{"formula": "Nb2O5", "sg": "Pmmn", "case": "(010) surface, 19.3 Å film", "xc": "HSE06@PBE", "calculated lowest direct band-gap energy E_dir [eV]": 3.890, "expt.": "bulk Nb2O5 (orthorhombic, Pbam): band gap = 3.5 eV"}
{"formula": "TaVO5", "sg": "P2_1/m, monoclinic", "xc": "HSE06", "calculated lowest direct band-gap energy E_dir [eV]": 3.257}
{"formula": "Ga3AsP2(1 0 0)", "sg": "Cmc2_1, orthorhombic", "case": "film 17.5 angstroms in thickness", "xc": "vdW-DF-cx", "calculated lowest direct band-gap energy E_dir [eV]": 1.454}
{"formula": "SbBr3 (antimony tribromide)", "sg": "C2/m, monoclinic", "xc": "HSE06", "calculated lowest direct band-gap energy E_dir [eV]": 2.847}
{"formula": "SnSi3", "sg": "R3m, rhombohedral", "xc": "HSEsol", "calculated lowest direct band-gap energy E_dir [eV]": 0.822}
{"formula": "wurtzite cadmium(II) sulfide(10-10)", "sg": "P6_3mc, hexagonal", "case": "film 3.6 angstroms in thickness", "xc": "HSE06@PBE", "calculated lowest direct band-gap energy E_dir [eV]": 2.867, "expt.": "bulk CdS (greenockite, P63mc): band gap = 2.4 eV"}
{"formula": "Bi4S3Te3", "sg": "Cm, monoclinic", "xc": "HSE06", "calculated lowest direct band-gap energy E_dir [eV]": 0.843, "expt.": "Bi2Te1.5S1.5 (alloy, R-3m): band gap = 0.2 eV (ARPES at 10-80 K)"}
{"formula": "InGa2N3", "sg": "Cm", "xc": "HSE06@PBE", "calculated lowest direct band-gap energy E_dir [eV]": 1.568}
{"formula": "GeSi7", "sg": "Cmm2", "case": "(010) surface, 9.5 Å film, hydrogen-capped", "xc": "LDA", "calculated lowest direct band-gap energy E_dir [eV]": 0.925}
{"formula": "GeSb2Se2Te2", "sg": "R3m, rhombohedral", "xc": "HSE06", "calculated lowest direct band-gap energy E_dir [eV]": 0.653}
{"formula": "NaInF4(11-20)", "sg": "R-3m, rhombohedral", "case": "film 3.9 angstroms in thickness", "xc": "HSE06@PBE", "calculated lowest direct band-gap energy E_dir [eV]": 7.116}
{"formula": "CsRbClI", "sg": "R3m", "xc": "LAK", "calculated lowest direct band-gap energy E_dir [eV]": 4.041}